First-principles data

Rb2GeClBr3(100) surface (Immm), 12.9 Å thick film; r²SCAN; electron affinity: 3.13 eV
Fe4Ni (R-3m); MACE-MPA-0 (machine-learned potential); elastic tensor component C11: 197.5 GPa; elastic tensor component C12: 80.02 GPa; elastic tensor component C13: 56.06 GPa; elastic tensor component C33: 250.1 GPa; elastic tensor component C44: 25.93 GPa
SnPt2U (P63/mmc); GGA-PBEsol; electronic DOS in a window of about ±0.4 eV centered on the Fermi energy: 1.635 states/eV per atom; electron spin polarization in an energy window around E_F: 39.76 %; largest on-site spin moment: 1.157 Bohr magnetons
Ru3TaB (Pm-3m), Mo on the Ta site, site fraction 1/8; LDA; electronic DOS in a window of about ±0.4 eV centered on the Fermi energy: 0.348 states/eV per atom
Ga12TiY3 (P4/mmm), neutral Ga self-interstitial, 32-atom simulation cell, with respect to the elemental phases; r²SCAN; formation energy: 0.46 eV
AuIrTi4(101) surface (P4/mmm), 11.6 Å thick film; GAM; electronic DOS in a window of about ±0.2 eV centered on the Fermi energy: 0.785 states/eV per atom
Pt4ScCa2Si3 (C222), neutral vacant Si site (8-fold site), 30-atom simulation cell, with respect to the elemental phases; HSE06 (remark: doubtful: it includes the strain energy of another functional's geometry); formation energy: 2.11 eV
Ga4As3Sb (I-42m), neutral Ga-on-As antisite (site 1 of 2), 40-atom cell; r²SCAN; mean outward relaxation of the nearest neighbours around the defect: -0.019 Å; largest displacement of a host atom: 0.089 Å
Al3Cu7(110) surface (C2/m), 3.6 Å thick film; HSE06; calculated bandgap energy: 0.00 eV
Co3VZr2 (R-3m); HSE06; cell volume per atom: 13.9 Å^3/atom
mitrofanovite Pt3Te4 (R-3m), Se substituting for Te (site 2 of 2), 1 in 16; rev-vdW-DF2 (remark: doubtful: it includes the strain energy of another functional's geometry); ΔE_sub: 0.05 eV
Li2Ti6O13 (C2/m), N substituting for O (site 2 of 7), 3.85% N; HSE06 (remark: doubtful); calculated largest energy gap near the Fermi level: 2.118 eV; vs experiment: undoped Li2Ti6O13 (C2/m): band gap = 3.52 eV (powder)
W4VTa3(110) surface (P4/mmm), 6.7 Å thick film; r²SCAN; surface energy γ: 3.14 J m-2
GaZn8Mg3 (Cm); HSE12; electronic DOS in a window of about ±0.4 eV centered on the Fermi energy: 0.231 states/eV per atom
BiAu2Y2(100) surface (P4/mbm), 11.8 Å thick film; rev-vdW-DF2; work function φ: 3.90 eV
Cu3Sr5 (Fmmm), Pd on the Cu site (8-fold site), site fraction 1/12; GGA-PBEsol; electronic DOS in a window of about ±0.4 eV centered on the Fermi energy: 0.662 states/eV per atom
Hg2TeBr3 (P21/c), In on the Hg site (4-fold site), 6.25% In substitution; GW (G0W0 from r2SCAN); calculated largest energy gap near the Fermi level: 1.647 eV; calculated occupied-unoccupied gap: 1.068 eV; vs experiment: undoped Hg2TeBr3 (P21/c): band gap = 2.03 eV (optical absorption edge)
Ag3Mg4 (R-3), neutral vacant Ag site, supercell size: 28 atoms; LAK (remark: doubtful); electronic DOS in a window of about ±0.4 eV centered on the Fermi energy: 0.310 states/eV per atom
WZr2Si2(100) surface (P4/mbm), 6.7 Å thick film; GGA-PBEsol; electronic DOS in a window of about ±0.2 eV centered on the Fermi energy: 0.999 states/eV per atom
BiCoRbCl6(11-20) surface (P312), 6.7 Å thick film; LDA; largest on-site spin moment: 2.393 Bohr magnetons
Ge3Si(110) surface (I-42d), H-terminated 7.9 Å slab; HISS; ionization potential: 5.06 eV
WRuO5(100) surface (Pmma), 3.8 Å thick film; CHGNet 0.3.0 (machine-learned potential); surface energy γ: 0.39 J m-2
Al4InP2As3(010) surface (Cm), 6.0 Å thick film; r²SCAN; ionization potential: 5.64 eV
GdFe2B2 (I4/mmm), neutral Fe vacancy, 25-atom cell, from the pure elements; GGA-PBEsol; formation energy: 2.95 eV